With GW (G0W0@r2SCAN), we obtain for monoclinic Sn3HfSSe7 (Cm) (+1% uniaxial strain parallel to [010]) a theoretical smallest direct gap of 1.105 eV.

With PET-OMat-S (machine-learned potential), we obtain for VO2 (Fm-3m) (on the lattice of WO2) a bulk modulus of 114 GPa. Experiment gives unstrained VO2 (monoclinic M1, P21/c) a bulk modulus of 194 GPa (single crystal, 300 K, single-crystal XRD equation of state).

Calculations on orthorhombic ordered Mo0.75W0.25Te2 (Imm2) ((010)-plane biaxial strain: +1.5%, cell clamped out of plane) with r2SCAN+rVV10 yield a hole mass (harmonic mean over directions) of 1.236 m_e, an energy relative to the unstrained cell of 5.395 meV/atom and a mean in-plane stress, positive in tension of 2.286 GPa.

Calculations on monoclinic Sc5SiSeS3 (Cm) (-1.2% isotropic strain within the (010) plane) with DFT (r2SCAN) yield a volume of 18 Å³ per atom.

With DFT (r2SCAN), we obtain for orthorhombic NbCu3Al (Cmcm) (-0.75% uniaxial strain parallel to [001]) a theoretical band gap of 0.0 eV.

With hybrid DFT (HSE06), we obtain for monoclinic Sn2Ge2SeTe3 (Pm) (-0.8% uniaxial strain parallel to [010]) a theoretical band gap of 0.7 eV.

With DFT (r2SCAN), we obtain for monoclinic BaC2 (barium dicarbide) (C2/m) (fixed CaC2 cell) a hole mass (harmonic mean over directions) of 1.184 m_e.

With PBEsol+DMFT, we obtain for rhombohedral NbB3 (R-3m) a largest lasting moment of a d shell in the paramagnet of 0.000 μB, a largest instantaneous moment of a d shell of 1.680 μB and a mass enhancement of the quasiparticles of 1.059.